zincite (ZnO) | r2SCAN | bulk modulus: 150 GPa [experiment: bulk modulus 141.4 GPa]
FeB-type ThSi | derived from the RPA on the volume (on r2SCAN's orbitals) | mass of Th per volume by the RPA: 7.96 g/cm³
LaAsP<sub>4</sub> (P2<sub>1</sub>/m) | r2SCAN+rVV10 | shear modulus: 30 GPa | Young's modulus: 77 GPa
Ba<sub>2</sub>NpMoO<sub>6</sub> (I4/m) | r2SCAN+U | calculated band gap: 0.94 eV
HfMn (Fd-3m) | r2SCAN | density: 11.03 g/cm³ | energy above competing phases: 13 meV/atom | cohesive energy: 4.93 eV/atom | states at Fermi level: 0.72 per eV per atom
TiTaSi (I4/mmm) | r2SCAN | volume: 15.6 Å³/atom
BaNb<sub>4</sub>O<sub>6</sub>(001) surface (P4/mmm) | r2SCAN | surface energy: 1.13 J/m2
BaTe<sub>2</sub>O<sub>6</sub> (Cmcm) | r2SCAN | density: 6.12 g/cm³ | energy above competing phases: -21 meV/atom | cohesive energy: 4.30 eV/atom
ZrTi<sub>2</sub>N<sub>3</sub>(103) surface (Immm) | r2SCAN | surface energy: 1.49 J/m2
CaScSb (I4/mmm) | r2SCAN (remark: the magnetic order is undecided) | magnetic moment: 0.25 μB/atom
α-BeH<sub>2</sub> | r2SCAN | volume: 7.8 Å³/atom [experiment: volume 8.09 Å³/atom (diffraction)]
Li3V2Sb4 (P63/mmc) | PBEsol (remark: the magnetic order is undecided) | magnetic moment: 0.08 μB/atom
Mg<sub>3</sub>NiO<sub>4</sub> (Pm-3m), element: Ni | PBEsol+U+V (U and V by linear response) | largest moment of an atom by PBEsol+U+V: 1.65 μB
scheelite-type BaMoO<sub>4</sub> (I4<sub>1</sub>/a) | evGW0 | calculated band gap: 6.96 eV [experiment: optical gap 4.5 eV (scheelite, powder, ball-milled 5 h at 500 rpm, crystallite size 24 nm, UV-Vis absorption)]
Zr<sub>5</sub>Sn<sub>3</sub>O (P6<sub>3</sub>/mcm) | r2SCAN | shear modulus: 67 GPa | Young's modulus: 172 GPa
Gd<sub>3</sub>InO<sub>6</sub> (Ia-3) | HSE06 | formation energy: -3.04 eV/atom
NiRh2Se4 (C2/m) | r2SCAN | bulk modulus: 78 GPa
ErCoAl (Amm2) | r2SCAN | formation energy: -0.38 eV/atom
spinel AlV<sub>2</sub>O<sub>4</sub> (Fd-3m) | r2SCAN | shear modulus: 91 GPa | Young's modulus: 239 GPa
MgTi<sub>3</sub>N<sub>4</sub> (Cmmm) | r2SCAN | volume: 9.5 Å³/atom
L12 FePd<sub>3</sub> | the RPA on formation and cohesion (on r2SCAN's orbitals) | cohesive energy by the RPA: 3.98 eV per atom | formation energy by the RPA: -0.248 eV per atom [experiment: formation enthalpy -63.99 kJ/mol (high-temperature direct synthesis calorimetry)]
LaPd5Sb (P4/mmm) | r2SCAN+rVV10 | bulk modulus: 129 GPa
NaSCN (Pnma) | r2SCAN+rVV10 | magnetic moment: 0.00 μB/atom
tetragonal Heusler Rh<sub>2</sub>FeSn | OFR2 | formation energy: -0.29 eV/atom
Pb<sub>2</sub>PtO<sub>4</sub> (Pbam) | HSE06 | calculated least direct gap: 1.11 eV | calculated band gap with spin-orbit coupling: 1.14 eV
BaAg<sub>3</sub>F<sub>6</sub> (Cmmm) | r2SCAN | formation energy: -2.08 eV/atom
MgGaAlS<sub>4</sub> (I-4) | r2SCAN | volume: 22.1 Å³/atom
W<sub>3</sub>CrB<sub>3</sub> (Cmcm) | r2SCAN+DMFT at 600 K with a fixed double counting, paramagnetic | paramagnet's gap by DMFT: 0.0 eV | mass enhancement by DMFT: 1.09 | electronic heat capacity coefficient γ by DMFT, per formula unit: 6.5 mJ/(mol K²) | largest instantaneous local moment along one axis by DMFT: 1.82 μB | paramagnet's largest lasting local moment along one axis by DMFT: 0.13 μB
NiRhAs (P4/nmm) | r2SCAN | density: 10.01 g/cm³ | energy above competing phases: -40 meV/atom | cohesive energy: 4.75 eV/atom | states at Fermi level: 0.14 per eV per atom [experiment: density 10.09 g/cm³ (zaccariniite)]
Co2MnGe (Pmn21), double counting: fixed, bands: r2scan, kelvin: 600 | r2SCAN+DMFT at 600 K with a fixed double counting, paramagnetic | paramagnet's gap by DMFT: 0.0 eV | paramagnet's largest lasting local moment along one axis by DMFT: 2.86 μB | largest instantaneous local moment along one axis by DMFT: 3.21 μB [experiment: Co2MnGe (L21 Heusler, Fm-3m): band gap 0 eV (metallic, no gap)]
Mg<sub>6</sub>VO<sub>8</sub> (Fm-3m) | r2SCAN+U (remark: the magnetic order is undecided) | magnetic moment: 0.07 μB/atom
AgAsO<sub>2</sub> (C2) | r2SCAN | density: 5.35 g/cm³ | energy above competing phases: 53 meV/atom | cohesive energy: 3.74 eV/atom